Calculated properties

## ordered W₀.₅Mo₀.₅Te₂ (#31), sheet, 2 layers
LDA results
remark: doubtful: the result may have an error that comes from the set-up or the analysis
work function Φ: 4.68 eV

## InAlGa2S6 (Cm), (010) surface, 7.4 Å film
HSE06@PBE results
IP: 6.09 eV

## NbWSe4 (P-6m2)
GFN1-xTB (tight binding) results
remark: doubtful: it relaxed to a cell whose proportions differ from the given one's by over 8%
D(E) averaged from about 0.4 eV below to about 0.4 eV above EF: 0.549 states/eV per atom

## Sn4S3O5 (P1)
GGA-PBE results
formation energy from the elements: -0.91 eV per atom

## HfTa₂C₃ (#164)
MACE-MPA-0 (machine-learned potential) results
Hill shear modulus: 227.4 GPa
VRH Young's modulus: 561.6 GPa
C11: 640.6 GPa
C12: 193.3 GPa
C13: 217.8 GPa
C33: 638.0 GPa

## Nb2CN (Imm2)
r²SCAN results
unit-cell parameter a: 3.003 Å
length of lattice vector b: 5.720 Å
cell length c: 5.204 Å
calculated density: 7.869 g/cc
average nearest-neighbor distance ⟨dNN⟩: 2.228 Å
minimum distance between any two atoms: 2.225 Å

## GeBi₄Te₇ (#164), neutral vacancy on the bismuth sublattice (V_Bi) (site 1 of 2), 36-atom cell
LDA results
remark: doubtful
total magnetization of the cell: 0.001 μ_B
highest spin moment of any atom: 0.000 μ_B

## gamma-ZrH (P42/mmc)
GGA-PBE results
D(E) averaged from about 0.2 eV below to about 0.2 eV above EF: 0.542 states/eV per atom
average Fermi velocity: 3.533 10⁵ m/s

## rock-salt SnSe (110), 6.3 Å film
SCAN results
remark: doubtful: it includes the strain energy of another functional's geometry
γ_surf: 0.50 J m⁻²

## BaSnS₂, (010) film, about 12 Å thick, with Sr for the outermost Ba
GGA-PBE results
electron affinity: 2.43 eV

## TaAl (Cmmm), (010) surface, 6.3 Å film
GGA-PBEsol results
computed Eg: 0.00 eV
measured: bulk TaAl (phase not stated): band gap = 0 eV (metallic, no gap)

## W3Mo2 (C2/m)
GGA-PBE results
minimum distance between any two atoms: 2.746 Å

## Si₂Ge₅C (#156)
GFN1-xTB (tight binding) results
D(E) averaged from about 0.4 eV below to about 0.4 eV above EF: 0.152 states/eV per atom

## Hg3SeTe2 (P3m1), (11-20) surface, 9.0 Å film
PET-OMAD-S (machine-learned potential) results
γ_surf: 0.14 J m⁻²

## RhCo (112̄0) (#187), 5.2 Å film
GGA-PBEsol results
D(E) averaged from about 0.2 eV below to about 0.2 eV above EF: 1.447 states/eV per atom
spin polarization near EF: -38.97 %
highest spin moment of any atom: 2.020 μ_B

## ordered Na₀.₅Li₀.₅Ta₀.₅Nb₀.₅S₃ (#146)
GGA-PBEsol results
volume: 20.0 A^3/atom

## Nb₂O₅ (#59)
GGA-PBEsol results
volume: 13.9 A^3/atom
measured: Nb2O5 (C2/c): volume = 11.91 Å³/atom (diffraction)

## L12 Ni₃Ga, bismuth-on-gallium substitution (Bi_Ga), 1 in 8
GGA-PBE results
D(E) averaged from about 0.4 eV below to about 0.4 eV above EF: 0.873 states/eV per atom
spin polarization near EF: -29.50 %
total magnetization of the cell: 5.08 μ_B
highest spin moment of any atom: 0.268 μ_B

## In2SbBi (P21/m), (010) surface, 9.7 Å film
LDA results
remark: doubtful
D(E) averaged from about 0.2 eV below to about 0.2 eV above EF: 0.364 states/eV per atom

## ordered Ta₀.₂Nb₀.₈N (#187), carbon-on-nitrogen substitution (C_N) (site 1 of 3), 1 in 20
GGA-PBEsol results
unit-cell parameter a: 2.936 Å
cell length c: 14.28 Å
⟨dNN⟩ (dopant site, 6-fold coordination): 2.213 Å
change in average atomic volume: 0.196 %

## TiAl₄ (#71)
GGA-PBE results
D(E) averaged from about 0.2 eV below to about 0.2 eV above EF: 0.679 states/eV per atom

## ordered YSc₀.₅In₀.₅N₂ (010) (#12), 5.0 Å film
GGA-PBE results
remark: doubtful: it includes the strain energy of another functional's geometry
γ_surf: 2.33 J m⁻²

## YTi₂Ga₄ (101) (#139), 12.5 Å film
LDA results
average nearest-neighbor distance ⟨dNN⟩: 2.619 Å
separation of the film's two opposite outermost atomic planes: 10.61 Å
minimum distance between any two atoms: 2.498 Å

## r-BN (#160), sheet, 2 layers
vdW-DF2 results
cleavage energy Ecl: 0.43 J m⁻²

## LaIrP (110) (#109), 7.3 Å film
r²SCAN results
remark: doubtful: it includes the strain energy of another functional's geometry
γ_surf: 1.15 J m⁻²

## TaSe2 (P63/mmc), sheet, 2 layers
optB86b-vdW results
cleavage energy Ecl: 0.44 J m⁻²

## SiSSe (P3m1), sheet, 2 layers
LDA results
CBM effective mass: 0.25 m_e

## Sc2CSe (R-3m), (11-20) surface, 7.0 Å film
GGA-PBE results
average nearest-neighbor distance ⟨dNN⟩: 2.287 Å
separation of the film's two opposite outermost atomic planes: 6.001 Å
minimum distance between any two atoms: 2.118 Å

## PbSO₃ (010) (#11), 10.6 Å film
GGA-PBE results
remark: doubtful: it includes the strain energy of another functional's geometry
γ_surf: 0.27 J m⁻²

## WN (#186)
WC results
computed Eg: 0.00 eV

## FeNiB₂ (010) (#26), 7.8 Å film
GGA-PBEsol results
remark: doubtful
work function Φ: 5.26 eV

## Nb2WMo2 (Fmm2)
GGA-PBE results
unit-cell parameter a: 3.209 Å
length of lattice vector b: 4.556 Å
cell length c: 22.85 Å
calculated density: 11.17 g/cc
average nearest-neighbor distance ⟨dNN⟩: 2.743 Å
minimum distance between any two atoms: 2.711 Å